Calculated properties

With optB88-vdW, we obtain for γ-magnesium orthosilicate an average volume per atom of 10 Å³/atom. Experimentally, Mg2SiO4 (Fd-3m) has a volume of 9.36 Å³/atom (diffraction). Calculations on orthorhombic CdSb2Sr2 (Cmc2_1) with r2SCAN yield an average volume per atom of 34 Å³/atom. Calculations on monoclinic Ca6SSe3Te2 (C2/m) with r2SCAN (remark: doubtful) yield a conduction-band effective mass of 0.39 m_0. Calculations on rhombohedral CaGa3LiRu (R3m) with PET-OMat-S (machine-learned potential) yield an average volume per atom of 18 Å³/atom. Calculations on NbTiSi4 (Amm2) with PBEsol yield an average volume per atom of 14 Å³/atom. Calculations on Ti6Ga2C (Fm-3m) with r2SCAN yield a DOS near E_F (about ±0.2 eV) of 1.016 states/eV per atom, a spin polarisation near the Fermi level of -22.82 % and a maximum site-projected spin moment of 0.366 μB. With PBEsol+DMFT, we obtain for tetragonal CuP2Ti (P4/nmm) (in the unit cell of CuZrP2) a maximum PM-phase persistent d-shell moment of 0.127 μB, a maximum short-time (τ = 0) d-shell moment of 1.603 μB and a mass enhancement factor of 1.140. Calculations on BaPdCdGa (R3m) (+2% uniaxial strain along [0001]) with r²SCAN+SOC yield an average volume per atom of 27 Å³/atom. With PBEsol, we obtain for hexagonal molybdenum mononitride (P6_3/mmc) (under biaxial strain of +2.4% in the (10-10) plane) (remark: without LO-TO splitting) an ω_max(Γ) of 565 cm⁻¹. With HSE06, we obtain for trigonal CN2Ta5Zr (P3m1) (remark: doubtful: it includes the strain energy of another functional's geometry) a ΔH_f of -1.0 eV atom⁻¹. Calculations on trigonal F6GeInLi (P312) with LC-ωPBE yield a calculated smallest valence-to-conduction band gap at the same k-point of 10.16 eV, a VRH shear modulus G of 10.39 GPa, a modulus of elasticity (Hill average) of 27.60 GPa, an elastic constant C11 of 46.00 GPa, an elastic constant C12 of 20.53 GPa and an elastic constant C13 of 16.08 GPa. Calculations on MgGa2Se4 (P-42m) with PBEsol yield a bulk modulus of 40 GPa. Calculations on rhombohedral Cd7STe6 (R-3m) with PBEsol (remark: doubtful) yield a DOS near E_F (about ±0.4 eV) of 0.384 states/eV per atom. Calculations on tetragonal Al2B3N5 (I-4m2) (P = 2 GPa) with r²SCAN+D4 yield an ε_s of 9. Calculations on tetragonal HfNb2Si2Zr (I4mm) with r2SCAN yield a ΔH_f of -0.8 eV atom⁻¹. With r2SCAN, we obtain for hexagonal BK3O3 (P6_3/m) (in the unit cell of Tl3BO3) an average high-frequency dielectric constant of 2.139 and a static refractive index n(0) averaged over directions of 1.462. Calculations on orthorhombic Cs4Li2Na2Se3Te (Fmm2) (P = 3 GPa) with HSE06 yield an a of 9.522 Å, a unit-cell edge length b of 9.569 Å, a unit-cell edge length c of 15.60 Å, a D_calc of 4.466 g/cm3, an average nearest-neighbour interatomic distance of 3.029 Å and a minimum distance from Se to its nearest neighbors of 2.738 Å. Calculations on half-Heusler lanthanum platinum bismuthide with r2SCAN yield an average volume per atom of 28 Å³/atom. With PBEsol+DMFT, we obtain for cubic trichromium silicide (Fm-3m) (ε = +1.6% along [001], all other strain components zero) a maximum PM-phase persistent d-shell moment of 0.695 μB, a maximum short-time (τ = 0) d-shell moment of 2.136 μB and a mass enhancement factor of 1.692. With SCAN, we obtain for trigonal Cd3MgS2Te2 (P3m1) a conduction-band effective mass of 0.13 m_0. Calculations on orthorhombic Ir5Pt (Cmmm) with PBEsol yield a bulk modulus of 368 GPa. Calculations on tetragonal Ca4PbTe5 (I4/mmm) ([100], [001] shear strain component = +5.4%) with r2SCAN yield a frequency of the lowest Γ-point optical mode (negative values denote imaginary frequencies) of 28.74 cm⁻¹. Calculations on orthorhombic STe4Zn5 (Imm2) with PET-OMAD-S (machine-learned potential) (remark: without LO-TO splitting) yield an ω_max(Γ) of 294 cm⁻¹. With B1WC, we obtain for tetragonal cadmium orthosilicate (I-42d) a calculated band-gap energy of 3.0 eV.